At the LDA level, the (11-20) surface of InScY₂N₄ in R-3m (8.3 Å thick film) shows an ionization potential of 3.65 eV.
At the revPBE+D3(BJ) level, Rb₂ClI in P4/mmm (remark: doubtful) shows a hole mass (harmonic mean over directions) of 0.982 m_e.
According to PET-MAD-S 1.6 (machine-learned potential), the (010) surface of SiGe in Ama2 (11.1 Å thick hydrogen-passivated film) has a surface energy relative to the bulk and H2 molecules of 0.645 J/m².
At the PBEsol level, the (11-20) surface of Nb₄C₃ in R3m (4.7 Å thick film) shows a density of states within about 0.2 eV of the Fermi level of 0.666 states/eV per atom.
At the PBE level, a neutral Cu interstitial in GeSi₇ in P-43m (supercell of 32 atoms, under silicon-rich conditions) (remark: doubtful: it includes the strain energy of another functional's geometry) shows a formation energy of 1.63 eV.
According to PBEsol, a neutral Zr vacancy in ZrTiN2 in R-3m (32-atom cell) has a density of states within about 0.4 eV of the Fermi level of 0.331 states/eV per atom.
At the PBE level, SiS2O6 in P21/c shows a volume of 12.7 Å³/atom.
At the r2SCAN level, Al₄InLu₃O₁₂ in R3 shows a hole mass (harmonic mean over directions) of 1.931 m_e and an energy of mixing from LuAlO3 and InAlO3 in the R3c structure of 7.143 meV/atom.
At the rev-vdW-DF2 level, a neutral vacant C site (site 4 of 5) in WTa₃HfC₅ in Cm (30-atom host supercell, chemical potentials taken from the elemental phases) (remark: doubtful: it includes the strain energy of another functional's geometry) shows a formation energy of -0.36 eV.
At the PBE+D3 level, a sheet of GeP in C2/m (2 layers) shows an electron effective mass of 0.31 m_e.
According to PBEsol, the (111) surface of L12 Tl₃La in Pm-3m (5.5 Å thick film) has a mean distance to the nearest neighbour of 3.117 Å, a distance between the film's outermost nuclei of 2.875 Å and a shortest distance between two atoms of 3.086 Å.
According to PBE, BeCd2HgSe4 in Pm has a lattice constant a of 6.915 Å, a lattice constant b of 4.169 Å, a lattice constant c of 7.335 Å, a density of 5.891 g/cm³, a mean distance to the nearest neighbour of 2.469 Å and a mean distance from Hg to its 4 nearest neighbours of 2.729 Å.
At the r2SCAN level, Ge substituting for In in a sheet of InGa3Se4 (1 in 4) (remark: doubtful: a missing or small moment may come from starting with too little spin, or none) shows a substitution energy of 1.79 eV.
At the r²SCAN+rVV10 level, a Cu atom occupying a Mn lattice site in PtMnSb in P4₂/mmc (25% Cu doping) shows a density of states within about 0.4 eV of the Fermi level of 0.383 states/eV per atom, a spin polarisation near the Fermi level of -6.17 %, a net spin moment of the cell of 13.74 μB and a largest spin moment on one atom of 4.217 μB.
According to PBE, F substituting for N (site 5 of 6) in Mo7CrN8 in Cm (1 in 16) has a substitution energy of -0.13 eV.
At the LDA level, Al₂MnO₄ spinel in Fd-3m shows a calculated widest gap near the Fermi level of 2.331 eV and a calculated gap between filled and empty levels of 2.331 eV.
At the PET-OMat-S (machine-learned potential) level, NbTiCN in P3m1 shows a bulk modulus of 250 GPa.
According to PBEsol, the (010) surface of NbWO₄ in Cmmm (10.6 Å thick film) has a surface energy of 1.35 J/m2.
When TiO2 (P42/mnm) is measured, the ionisation energy is 7.57 eV (single crystal, (001) face, UPS work function plus XPS valence-band edge). At the PBE level, the (100) surface of rutile TiO2 in P42/mnm (13.9 Å film) shows an ionization potential of 7.58 eV.
In the lab, the (110) surface of GaP (F-43m) shows an ionisation energy of 6.01 eV ((110) face). At the HSE06@PBE level, the (110) surface of zinc-blende GaP in F-43m (11.5 Å film) shows an ionization potential of 5.75 eV.
According to SevenNet-l3i5+D3(BJ) (machine-learned potential), a neutral Li interstitial in SnGeSiN₄ in Cc (28-atom host supercell, chemical potentials taken from the elemental phases) has a formation energy of 0.15 eV.
At the PBE level, a Cd atom occupying an In lattice site in Ga₂InScO₆ in R3 (1 out of 4) shows a lattice constant a of 5.290 Å, a lattice constant c of 14.01 Å, a mean distance from the doped site to its 6 nearest neighbours of 2.286 Å and a change in volume per atom of 0.358 %.
At the PBE+D3(BJ) level, a nanosheet of MoSeTe in Pmn2₁ (1-layer) shows a work function of 4.32 eV.
At the PBE+D3(BJ) level, W₃NbS₄Te₄ in R3m shows a highest zone-centre vibration of the computed cell of 359.6 cm⁻¹.
According to rVV10, a neutral vacant Mo site in Al₁₀MoNb in R-3 (48-atom host supercell, chemical potentials taken from the elemental phases) (remark: doubtful: it includes the strain energy of another functional's geometry) has a formation energy of 2.88 eV.
According to r2SCAN, a neutral In-on-As antisite (site 3 of 3) in Al₃In₂As₅ in C2 (40-atom host supercell, chemical potentials taken from the elemental phases) (remark: doubtful: it includes the strain energy of another functional's geometry) has a formation energy of 3.28 eV.
At the revTPSS level, Se₁₇Cl in C2 shows a calculated widest gap near the Fermi level of 0.366 eV and a calculated gap between filled and empty levels of 0.000 eV.
At the LDA level, the (010) surface of NiCoFe in Imm2 (8.7 Å thick film) shows a mean distance to the nearest neighbour of 2.394 Å, a distance between the film's outermost nuclei of 6.941 Å and a shortest distance between two atoms of 2.390 Å.
According to LDA, VY₂PO₈ in I-4m2 has a calculated band gap of 3.02 eV.
According to GFN1-xTB (tight binding), Si₈GeC₅Sn₂ in Cm has a calculated band gap of 0.00 eV.
According to rev-vdW-DF2, a neutral H interstitial in TiWMoC2 in R3m (35-atom cell, from the pure elements) (remark: doubtful: it includes the strain energy of another functional's geometry) has a formation energy of -0.40 eV.
At the PBE level, SnTiSrBaO₆ in Pmmm (remark: doubtful: it includes the strain energy of another functional's geometry) shows an energy of mixing from Ba2TiSnO6 and Sr2TiSnO6 in the P4/mmm structure of 2.334 meV/atom.